First-principles data

With r2SCAN, we obtain for Cr3MnB8 [Pm] a formation energy of -0.31 eV per atom. Calculations on O6 Sn2 Zr1 [Pmn2₁] with r2SCAN yield an electronic permittivity by r2SCAN of 4.30. Calculations on B3 O6 Tb1 [Pca2₁] with r²SCAN, Reuss's bound at 300 K yield a Reuss bulk modulus at 300 K by r2SCAN of 143.8 GPa. Calculations on Ag1 B2 Cu1 S4 [I4̄] with r²SCAN+rVV10 yield a density of 4.45 g/cm³, an energy above competing phases of 46 meV/atom and a cohesive energy of 4.39 eV/atom. Experiment gives GeS2 (I-42d) a volume of 22.88 Å³/atom (diffraction). With HSE06+D3, we obtain for GeS2 [Ibam] a volume of 24.7 Å³ per atom. Calculations on Al2TiO5 [C2/c] with HSE06 yield a volume of 9.3 Å³ per atom. With r²SCAN+rVV10, we obtain for Cu2HfTe3 [C2/m] (temperature: 300) a lattice thermal conductivity along c at 300 K by the Boltzmann equation in r2SCAN of 1.99 W/(m K). Calculations on Cd2Nb2O7 [Fd-3m] with r2SCAN yield a formation energy of -2.36 eV per atom. Experiment gives NiSi2 (Fm-3m) a density of 4.859 g/cm³ (C1, X-ray). Calculations on CaF2-type NiSi₂ with r2SCAN yield a density of 4.89 g/cm³, an energy above competing phases of -29 meV/atom, a cohesive energy of 5.00 eV/atom and a states at Fermi level of 0.27 per eV per atom. With r²SCAN+rVV10, we obtain for PHF4 [Pbcm] a shear modulus of 6 GPa and a Young's modulus of 15 GPa. With HSE06, we obtain for Al1 As2 K1 Mg1 [P2₁/c] a calculated least direct gap of 2.25 eV, a density of 3.13 g/cm³ and an energy above competing phases of -36 meV/atom. With HSE06, we obtain for Ba1 C2 O5 [C2/c] a formation energy of -1.93 eV per atom. Calculations on Bi1 Ga1 O3 [R3c] with HSE06 yield a static dielectric constant of 32.3. Calculations on F6 In3 Tb1 (101̄4) [R3] with r2SCAN yield a surface energy of 0.12 J/m². Calculations on Ge4 Mo8 Sc9 Si12 Ta3 [Pm] (element: Ge) with a learned potential, harmonic, on a structure that the potential relaxed and DFT didn't yield a lowest optical phonon at Γ (negative if imaginary) by a learned potential of 77 cm⁻¹, a highest phonon at Γ without the LO shift by a learned potential of 423 cm⁻¹, a lowest phonon among the waves that double the cell (negative if imaginary) by a learned potential of 46 cm⁻¹, a most imaginary phonon (negative, or 0 if there is none) by a learned potential of 0 cm⁻¹, a top of the phonon spectrum by a learned potential of 425 cm⁻¹ and a mean phonon frequency by a learned potential of 247 cm⁻¹. With r²SCAN+rVV10, we obtain for Ca1 I2 Te3 Y3 [P3m1] a formation energy of -1.62 eV per atom.